[GGA-PBE] Al2BGaN4 (#39), point defect N_i^0, 32-atom host supercell: maximum host-atom displacement Δr_max = 0.644 Å
[GGA-PBE] CoPtSi4 (#166), (11-20) surface plane, slab thickness = 7.8 Å: mean density of states in a window of roughly ±0.2 eV centred on EF = 0.422 states/eV per atom
[DFT-LDA] α-SeSn (#62), isolated sheet, N = 2 layers: electron affinity χ = 3.83 eV; vs experimental value: SeSn (orthorhombic (GeS-type, Pnma)): electron affinity 4.03 eV ((100) face, photoemission plus optical absorption)
[LAK] CdO (#225), (110) surface plane, slab thickness = 10.1 Å: WF = 5.16 eV
[DFT-LDA] MnCrIr6Si8 (R3): mean density of states in a window of roughly ±0.4 eV centred on EF = 0.544 states/eV per atom, spin polarization near the Fermi level = -7.08 %, max. atomic spin moment ms = 1.585 Bohr magnetons
[PBE0@PBE] AlInSSe, isolated sheet (remark: doubtful): electron affinity χ = 2.94 eV
[GGA-PBE] Mo2S2SeTe, isolated sheet (remark: doubtful): ionization potential (IP) = 5.10 eV
[MACE-MPA-0 (machine-learned potential)] t-O2Zr, point defect Cl_O, substitution level 1/16: energy of substitution = 4.78 eV